Simulation summary

Formula & Symmetry & Case & Functional & Remark & Mean atomic volume [Å³ per atom] & experiment \\
\hline
WTaSe$_{2}$Te$_{2}$ & P3m1 & (0001) plane strained biaxially by +0.5% & rVV10 & - & 25.0 & - \\
CuAgNa$_{2}$Se$_{2}$ & P$\bar{6}$m2 & - & DFT-HSE06 & - & 21.8 & - \\
TiMnAlGa & I4/mmm & - & DFT-PBEsol & - & 14.0 & - \\
KNi2Se2 & I4/mmm & at 12 GPa & DFT-PBEsol & - & 16.2 & KNi2Se2 (I4/mmm) at ambient pressure: volume 20.49 Å³/atom (diffraction) \\
CsKRbIrH6 & F-43m & - & PET-OMAD-S+D3(BJ) (machine-learned potential) & - & 15.3 & - \\
Zn$_{2}$SeTe & P4/mmm & - & DFT (LDA) & - & 19.8 & - \\
post-perovskite MgGeO3 & Cmcm & +2.25% uniaxial strain along [010] & r2SCAN+D3(BJ)-ATM & - & 9.2 & unstrained MgGeO3 (C2/c): volume 10.88 Å³/atom (293 K, diffraction) \\
MnScKCl$_{6}$ & P312 & - & MACE-MPA-0 (machine-learned potential) & doubtful: it relaxed to a cell whose proportions differ from the given one's by over 8% & 31.1 & - \\